Computed values

PBEsol run on Mg3ZnO4 (Cmmm), -2.4% uniaxial strain along [010] finished: average volume per atom = 9.5 Å3/atom
MACE-MPA-0 (machine-learned potential) run on LuNbO4 (P2/c) finished: average volume per atom = 12.1 Å3/atom
SCC-DFTB (tight binding) run on Ag (Fm-3m) finished: average volume per atom = 19.3 Å3/atom; vs experiment: volume = 16.87 Å³/atom (diffraction)
PBE run on magnesium zinc sulfide Mg3ZnS4 (Pm-3m, cubic), (001) biaxial strain, ε = -2.25% finished: average volume per atom = 17.3 Å3/atom
PBE+D3(BJ) run on zinc tin oxide Zn3Sn5O8 (P4mm, tetragonal) finished: average volume per atom = 17.0 Å3/atom
PBE run on niobium zirconium oxide NbZrO4 (P-4m2, tetragonal), (110) biaxial strain, ε = -1.5% finished: average volume per atom = 10.9 Å3/atom
EAM (force field) run on Ag-Al compound Ag3Al5 (Amm2, orthorhombic), uniaxially strained by +0.75% along [001] finished: average volume per atom = 16.7 Å3/atom
PET-MAD-S 1.6 (machine-learned potential) run on In4AsSb3 (P-4m2, tetragonal) finished: average volume per atom = 33.2 Å3/atom
PBEsol run on Ta-Nb-Co compound TaNbCo4 (P-6m2, hexagonal), (0001) biaxial strain, ε = +2.4% finished: average volume per atom = 12.6 Å3/atom
PBE run on Hf5CN4 (R-3m, rhombohedral) finished: average volume per atom = 11.8 Å3/atom
PBEsol run on ScAgSTe (Pmm2, orthorhombic) finished: average volume per atom = 22.2 Å3/atom
PBEsol run on In5GaNAs5 (Cm, monoclinic), uniaxially strained by -1.5% along [001] finished: average volume per atom = 24.6 Å3/atom
PBEsol run on indium gallium phosphide InGaP2 (P3m1, trigonal), (0001) biaxial strain, ε = -1.6% finished: average volume per atom = 22.1 Å3/atom
PET-OMAD-S (machine-learned potential) run on SnSi3C2Ge2 (Cm, monoclinic) finished: average volume per atom = 15.8 Å3/atom
LDA run on rock-salt gallium mononitride (Fm-3m, cubic) finished: average volume per atom = 9.2 Å3/atom; vs experiment: GaN (P63mc): volume = 11.52 Å³/atom (diffraction)
PBE run on TaNb2CN2 (C2/m, monoclinic) finished: average volume per atom = 11.0 Å3/atom
PET-MAD-S 1.6 (machine-learned potential) run on Mg4SiGe (R-3m, rhombohedral), (0001) biaxial strain, ε = -0.8% finished: average volume per atom = 21.0 Å3/atom
PBEsol run on orthorhombic NiGe (Pnma) finished: average volume per atom = 13.1 Å3/atom; vs experiment: volume = 13.40 Å³/atom (diffraction)
PBEsol run on Al8P3As5 (R3m), +2% biaxial strain in the (0001) plane finished: average volume per atom = 22.6 Å3/atom
PBE run on Mg3Cd3Sn2O8 (Pmm2) finished: average volume per atom = 13.2 Å3/atom
PBE run on copper indium oxide (CuInO2) (P4mm, tetragonal), at 8 gigapascals finished: average volume per atom = 11.5 Å3/atom; vs experiment: CuInO2 (R-3m) at ambient pressure: volume = 13.60 Å³/atom (diffraction)
PET-MAD-S 1.6 (machine-learned potential) run on LiIn (R-3m) finished: average volume per atom = 21.0 Å3/atom; vs experiment: LiIn (Fd-3m): volume = 19.53 Å³/atom (diffraction)
MACE-MPA-0 (machine-learned potential) run on BaCoNiAs2 (I-4m2) finished: average volume per atom = 20.2 Å3/atom
PET-OMAD-S (machine-learned potential) run on hafnium zirconium niobium nitride HfZr2Nb2N5 (R3m, rhombohedral), at 16 gigapascals finished: average volume per atom = 10.6 Å3/atom
LDA run on rhombohedral dibismuth triselenide (R-3m, rhombohedral) finished: average volume per atom = 27.3 Å3/atom; vs experiment: volume = 28.38 Å³/atom (diffraction)
rigid-ion Morse (force field) run on cobalt nickel oxide CoNiO2 (R-3m, rhombohedral) finished: average volume per atom = 9.4 Å3/atom
r²SCAN run on scandium lead tantalum oxide ScPb2TaO6 (Amm2, orthorhombic), (001) biaxial strain, ε = +2% finished: average volume per atom = 14.2 Å3/atom
PBEsol run on FeCo2Si (Fm-3m) finished: average volume per atom = 10.8 Å3/atom
r²SCAN run on Zr-Co compound ZrCo2 (Fd-3m, cubic), (001) biaxial strain, ε = +1.5% finished: average volume per atom = 13.5 Å3/atom; vs experiment: unstrained ZrCo2 (Fd-3m): volume = 13.89 Å³/atom (diffraction)
MACE-MPA-0 (machine-learned potential) run on Ga3AlN4 (Pm) finished: average volume per atom = 11.4 Å3/atom
LDA run on In2AlSbAs2 (I-4m2) finished: average volume per atom = 27.6 Å3/atom
PBE run on BaSrFeBiO6 (F-43m, cubic) (remark: not the ground state) finished: average volume per atom = 14.6 Å3/atom